Calculated properties

Within PBEsol, Co2Pt3Ni (C2/m) is found to have a net magnetization of 0.87 μB/atom.
Within r²SCAN, orthorhombic PbCl2 (+1.5% biaxial strain in the (010) plane) is found to have a volume per atom of 27.0 Å^3/atom. In experiments on unstrained PbCl2 (Pnma), the volume is 25.91 Å³/atom (diffraction).